At the r²SCAN+D4 level, Ba1 Ca2 Mg6 Sb6 in #162 shows a calculated energy gap of 1.26 eV.
According to HSE, Cd2 Pb1 S3 in #44 (+4.5% uniaxial strain along [001], other dimensions held) has a calculated energy gap of 2.58 eV.
At the LDA level, C1 Ta1 Zr1 in #160 shows a calculated energy gap of 0.00 eV.
At the HSE level, Se2 Sr1 in #15 shows a calculated energy gap of 1.49 eV.
At the DD-RSH-CAM level, Cl1 Cs4 I4 Tl1 in #79 (-0.8% uniaxial strain along [100]) shows a calculated energy gap of 6.12 eV.
According to HSE12s, B6 Hf2 Sc1 in #191 has a calculated energy gap of 0.00 eV.
At the rVV10 level, Ca2 I2 Te1 in #166 (on the lattice of Sr2TeI2) shows a calculated energy gap of 2.58 eV.
According to GGA-PBEsol, Hf1 Mo3 S6 Te2 in #156 has a calculated energy gap of 0.00 eV.
According to AM05, Sn2Ge3S2Te3 in Cm has a calculated energy gap of 0.47 eV.
At the r²SCAN level, Al2 Cu2 Y1 Zr1 in #187 (on the lattice of YZrCu2Ga2) shows a calculated energy gap of 0.00 eV.
At the DSH level, PNO in Cc (+1% biaxial strain in the (001) plane) shows a calculated energy gap of 8.58 eV.
Measurements on BP (F-43m) find a band gap of 2.02 eV. According to HSE, boron phosphide in #166 has a calculated energy gap of 1.51 eV.
According to SCAN0, AlAsO4 in Cmcm has a calculated energy gap of 6.19 eV.
At the HSE level, Bi3 K3 S1 Se3 Te2 in #8 shows a calculated energy gap of 1.66 eV.
According to HSE, As2 In7 P2 Sb3 in #160 (+2.4% uniaxial strain along [0001], other dimensions held) has a calculated energy gap of 0.00 eV.
At the HSE12s level, Ag2 Ba1 Mg1 O8 V2 in #147 shows a calculated energy gap of 4.72 eV.
At the GGA-PBEsol level, As1 Pt1 in #164 shows a calculated energy gap of 0.00 eV.
According to r²SCAN+rVV10, Ba2 O5 Sc2 in #123 has a calculated energy gap of 1.83 eV.
According to HSE, C1 Mn2 in #58 (remark: doubtful) has a calculated energy gap of 0.00 eV.
According to TASK, Au1 O2 Sr1 in #12 has a calculated energy gap of 2.00 eV.
According to AM05, Ga1 Rh1 Zn2 in #123 has a calculated energy gap of 0.00 eV.
According to HSE, O6 Pb1 Sn1 Y2 in #148 has a calculated energy gap of 4.39 eV.
At the r²SCAN level, Zr6CB5 in P4/mmm (on the lattice of Zr6CN5) shows a calculated energy gap of 0.00 eV.
At the HISS+SOC level, Cu2 In6 La1 Y1 in #38 shows a calculated energy gap of 0.00 eV.
At the HISS level, Ge3Si in R3m shows a calculated energy gap of 1.23 eV.
At the HSE level, Ga1 In1 Li2 Se4 in #82 (+3% uniaxial strain along [001]) shows a calculated energy gap of 2.83 eV.
At the HSE level, Ga1 In1 O6 Sc2 in #164 (at 6 GPa) shows a calculated energy gap of 4.02 eV.
At the MN15 level, ordered AlP0.5Sb0.5 in #122 shows a calculated energy gap of 2.93 eV.
According to HSE, Cd1 Te6 Zn5 in #156 has a calculated energy gap of 1.91 eV.
At the HSE level, Ag2 Ge1 Hg1 S2 Se1 Te1 in #1 shows a calculated energy gap of 0.75 eV.
When HfSe2 (P-3m1) is measured, the band gap is 1.13 eV (1T octahedral layered). At the HSE06+D3(BJ) level, 1T-hafnium diselenide shows a calculated energy gap of 0.77 eV.
According to HSE, In1 S3 Sb1 in #62 has a calculated energy gap of 2.21 eV.